Computed values

MnZnS2 (space group Cm, #8), +0.75% biaxial strain in the (001) plane
functional: PET-OMat-S (machine-learned potential)
strain energy per atom: 0.886 meV/atom
mean in-plane stress σ_∥ (positive = tensile): 0.870 GPa

CrS2 (space group Fd-3m, #227), -3% biaxial strain in the (001) plane
functional: PET-OMat-S (machine-learned potential)
cell volume per atom: 17 Å^3/atom

BaAl4 (space group I4/mmm, #139)
functional: PET-MAD-S 1.6 (machine-learned potential)
remark: without LO-TO splitting
top zone-centre optical mode: 311 cm-1

ordered Sn0.25Si0.25Ge0.5 (space group C2/m, #12), +1% biaxial strain in the (001) plane
functional: GGA-PBE
lattice parameter a: 14.02 angstrom
b-axis lattice constant: 4.203 angstrom
length of lattice vector c: 7.188 angstrom
density ρ: 4.655 g/cm^3
⟨d_NN⟩: 2.496 angstrom
minimum distance from Ge to its nearest neighbors: 2.424 angstrom

CoCu (space group P3m1, #156)
functional: r²SCAN
net magnetic moment μ: 0.9 μB per atom

Ca2ZrTaO6 (space group P4/mmm, #123)
functional: r²SCAN
density ρ: 5.580 g/cm^3
⟨d_NN⟩: 2.179 angstrom
lattice parameter a: 4.052 angstrom
length of lattice vector c: 8.127 angstrom
average nearest-neighbor distance at the 12-coordinate Ca site: 2.868 angstrom

TiCoGe (space group P-62m, #189)
functional: AM05
DOS within ~0.2 eV of E_F: 0.832 states/eV per atom
largest single-site spin moment (m_max): 0.000 Bohr magnetons

BeGa2O4 (space group P21/m), +2.4% biaxial strain in the (001) plane
functional: GFN1-xTB (tight binding)
strain energy per atom: 7.756 meV/atom
mean in-plane stress σ_∥ (positive = tensile): 4.304 GPa

theta-Al2O3, -4.5% biaxial strain in the (001) plane
functional: GGA-PBE
computed E_g (direct): 5.353 eV
lab value: unstrained Al2O3 (R-3c): band gap = 8.8 eV

HfWTi2O8 (space group Cmm2, #35)
functional: SevenNet-0 (machine-learned potential)
remark: without LO-TO splitting
top zone-centre optical mode: 707 cm-1

ZrTi2VSi4 (space group Pmmm, #47), at 5 GPa
functional: GGA-PBE
DOS within ~0.2 eV of E_F: 0.566 states/eV per atom

In2Te3 (space group Cc, #9)
functional: PET-MAD-S 1.6 (machine-learned potential)
enthalpy of formation: -0.5 eV/atom
lab value: In2Te3 (β, F-43m): formation enthalpy = -199 kJ/mol

HfSn2SiO8 (space group Cmmm, #65), +1.5% biaxial strain in the (001) plane
functional: GGA-PBEsol
reciprocal of the direction-averaged inverse hole effective mass: 1.816 m_0
strain energy per atom: 5.057 meV/atom
mean in-plane stress σ_∥ (positive = tensile): 5.106 GPa

HfNbO4 (space group R-3m, #166)
functional: MACE-MPA-0 (machine-learned potential)
cell volume per atom: 11 Å^3/atom

MgZn3S3Te (space group P3m1), +3% uniaxial strain along [11-20]
functional: GGA-PBEsol
lowest optical phonon frequency at Γ (imaginary shown as negative): 41.27 cm-1

Ca2LaRuO6 (space group R-3, #148)
functional: r²SCAN
remark: doubtful
reciprocal of the direction-averaged inverse hole effective mass: 2.649 m_0